Calculated properties

Within vdW-DF-C09, Br on the S site (site 4 of 4) in TaWS$_4$ (P$\bar{3}$m1) (on 1 of 24 sublattice sites) is found to have a density of states N(E) averaged over approximately E$_F$ ± 0.4 eV of 0.309 states/eV per atom. Within r2SCAN+rVV10, Mg$_3$Sc (P6$_3$/mmc) (remark: doubtful) is found to have a density of states N(E) averaged over approximately E$_F$ ± 0.4 eV of 0.738 states/eV per atom. Within DFT-PBE, Ta2W2GeSi7 (Cm) is found to have a density of states N(E) averaged over approximately E$_F$ ± 0.4 eV of 0.236 states/eV per atom. Within DFT-PBE, Mn$_3$Co$_3$As$_2$P (P$\bar{6}$) is found to have a density of states N(E) averaged over approximately E$_F$ ± 0.4 eV of 0.633 states/eV per atom, a DOS spin polarization near E$_F$ of -36.21 %, a maximum atom-resolved spin moment of 3.002 μB and an enthalpy of mixing ΔH$_{mix}$ from the P$\bar{6}$2m end members MnCoP and MnCoAs of 5.854 meV/atom. Ga$_6$N$_5$As (P3m1) was studied in DFT-PBEsol, where its density of states N(E) averaged over approximately E$_F$ ± 0.4 eV equals 0.113 states/eV per atom. A neutral Sn monovacancy (site 2 of 2) in CuSn$_3$O$_4$ (Pmm2) (periodic cell with 32 atoms) was studied in DFT-PBE, where its density of states N(E) averaged over approximately E$_F$ ± 0.4 eV equals 0.241 states/eV per atom. Within RPBE, AgCuAl3 (P3m1) is found to have a density of states N(E) averaged over approximately E$_F$ ± 0.4 eV of 0.310 states/eV per atom. Hf on the Ti site (8-fold site) in Ti$_5$Ge$_3$ (P6$_3$/mcm) (on 1 of 20 sublattice sites) was studied in DFT-PBEsol, where its density of states N(E) averaged over approximately E$_F$ ± 0.4 eV equals 0.730 states/eV per atom. Within DFT-PBE, a neutral N antisite on the C site in Hf$_2$CN (R$\bar{3}$m) (periodic cell with 28 atoms) is found to have a density of states N(E) averaged over approximately E$_F$ ± 0.4 eV of 0.238 states/eV per atom. Within DFT-PBEsol, a 2D sheet of Sn$_4$S$_5$Te$_2$Se is found to have a density of states N(E) averaged over approximately E$_F$ ± 0.4 eV of 0.172 states/eV per atom. Within DFT-PBEsol, Cd on the Bi site in CsBi$_2$ (Fd$\bar{3}$m) (on 1 of 16 sublattice sites) is found to have a density of states N(E) averaged over approximately E$_F$ ± 0.4 eV of 0.444 states/eV per atom. MoN (P6$_3$/mmc) was studied in DFT-PBEsol, where its density of states N(E) averaged over approximately E$_F$ ± 0.4 eV equals 0.400 states/eV per atom. When BaCoO3 (P63/mmc) is measured, the ordered moment is 0.53 μB (hexagonal, chains of face-sharing CoO6 octahedra, for Co, neutron powder diffraction). 2H-BaCoO3 (P63/mmc) was studied in DFT-PBE, where its density of states N(E) averaged over approximately E$_F$ ± 0.4 eV equals 0.436 states/eV per atom, its DOS spin polarization near E$_F$ equals -76.80 % and its maximum atom-resolved spin moment equals 0.771 μB. Within DFT-PBE, KYPt2P2 (Pmm2) is found to have a density of states N(E) averaged over approximately E$_F$ ± 0.4 eV of 0.445 states/eV per atom. HfTe2 (P-3m1) was studied in DFT-r2SCAN, where its density of states N(E) averaged over approximately E$_F$ ± 0.4 eV equals 0.215 states/eV per atom. Ti$_4$AlGeC$_2$ (P$\bar{6}$m2) (ε$_{biaxial}$ = -1.2%, strain plane (0001) in the ordered-cell basis) was studied in DFT-PBE, where its density of states N(E) averaged over approximately E$_F$ ± 0.4 eV equals 0.405 states/eV per atom. Within PBE+D3(BJ), a neutral Se monovacancy (site 8 of 8) in TaWMo$_2$Se$_8$ (P3m1) (periodic cell with 36 atoms) is found to have a density of states N(E) averaged over approximately E$_F$ ± 0.4 eV of 0.258 states/eV per atom. Within DFT-PBE, Ga on the Si site (site 1 of 3) in W$_3$MoSi$_8$ (C2/m) (on 1 of 24 sublattice sites) is found to have a density of states N(E) averaged over approximately E$_F$ ± 0.4 eV of 0.163 states/eV per atom. Within PBE+D3(BJ), Br on the Se site (site 3 of 3) in TiSSe (P3m1) (on 1 of 12 sublattice sites) is found to have a density of states N(E) averaged over approximately E$_F$ ± 0.4 eV of 0.310 states/eV per atom. Within LAK, HfZr5N6 (P-6m2) is found to have a density of states N(E) averaged over approximately E$_F$ ± 0.4 eV of 0.263 states/eV per atom. A neutral W monovacancy in NbWSe$_4$ (P$\bar{6}$m2) (periodic cell with 24 atoms) was studied in DFT (LDA), where its density of states N(E) averaged over approximately E$_F$ ± 0.4 eV equals 0.724 states/eV per atom. Neutral tellurium on the platinum site (next to 2 S and 4 Se) in monoclinic Pt₃TeSSe₄ (Cm, monoclinic) (27-atom supercell) was studied in r2SCAN+D3(BJ), where its density of states N(E) averaged over approximately E$_F$ ± 0.4 eV equals 0.248 states/eV per atom. Within PBE+rVV10L, NbW$_2$MoS$_8$ (P3m1) (remark: doubtful) is found to have a density of states N(E) averaged over approximately E$_F$ ± 0.4 eV of 0.187 states/eV per atom. SnGe (Pmma) was studied in DFT-r2SCAN, where its density of states N(E) averaged over approximately E$_F$ ± 0.4 eV equals 0.082 states/eV per atom. Within DFT (LDA), Si on the Al site (next to 4 Ag and 8 Al) in AgAl$_3$ (P4/mmm) (doped with 16.7% silicon and biaxially strained by -1% in the (001) plane) is found to have a density of states N(E) averaged over approximately E$_F$ ± 0.4 eV of 0.363 states/eV per atom. Within DFT-PBEsol, the neutral N interstitial in PdAl$_2$ (Fm$\bar{3}$m) (periodic cell with 48 atoms) (remark: doubtful) is found to have a density of states N(E) averaged over approximately E$_F$ ± 0.4 eV of 0.334 states/eV per atom. HfTaC2 (R-3m) was studied in optB88-vdW, where its density of states N(E) averaged over approximately E$_F$ ± 0.4 eV equals 0.267 states/eV per atom. Within DFT-r2SCAN, a neutral Co antisite on the Mo site in TaMoCo$_4$ (F$\bar{4}$3m) (periodic cell with 24 atoms) is found to have a density of states N(E) averaged over approximately E$_F$ ± 0.4 eV of 1.077 states/eV per atom, a DOS spin polarization near E$_F$ of -30.44 %, a net spin magnetic moment per cell of 27.6 μB and a maximum atom-resolved spin moment of 1.691 μB. Within DFT-r2SCAN, a neutral Co monovacancy in beta-CoAl (periodic cell with 32 atoms) is found to have a density of states N(E) averaged over approximately E$_F$ ± 0.4 eV of 0.363 states/eV per atom. Ta4NbC5 (R-3m) was studied in DFT-PBEsol, where its density of states N(E) averaged over approximately E$_F$ ± 0.4 eV equals 0.329 states/eV per atom. Br substituting for S (4-fold site) in covellite CuS (P63/mmc) (16.7% Br) was studied in PBE+D3 (remark: doubtful), where its density of states N(E) averaged over approximately E$_F$ ± 0.4 eV equals 0.573 states/eV per atom. P substituting for C in TaNb2CN2 (C2) (under +2.4% of biaxial strain in the (100) plane (on the ordered crystal's own axes), 1 in 4) was studied in DFT-PBEsol, where its density of states N(E) averaged over approximately E$_F$ ± 0.4 eV equals 0.367 states/eV per atom.